MACE-MPA-0+D3(BJ) (machine-learned potential) run on alpha-quartz beryllium fluoride, (0001) biaxial strain, ε = -0.75% finished: V/N = 12 Å³ per atom [measured: unstrained BeF2 (P3121): volume = 11.21 Å³/atom (100 K, diffraction)]
PBE run on HfNb (P21/m) finished: V/N = 20 Å³ per atom
PBE+D3 run on Ag4In2SbSn (Pmm2), at 4.5 gigapascals finished: V/N = 21 Å³ per atom
SevenNet-0 (machine-learned potential) run on rock salt chromium nitride, -1% [111] uniaxial strain (remark: not the ground state) finished: V/N = 9 Å³ per atom [measured: unstrained CrN (Fm-3m): volume = 8.92 Å³/atom (diffraction)]
RPBE run on Co6TaTi (P4/mmm) finished: V/N = 12 Å³ per atom
PBEsol run on B2CoV (I-4m2) finished: V/N = 8 Å³ per atom
PBEsol run on barium indium niobate (P4/mmm), (001) biaxial strain, ε = +3% finished: V/N = 15 Å³ per atom
PBE run on Ca4AsBiO (I4mm) finished: V/N = 25 Å³ per atom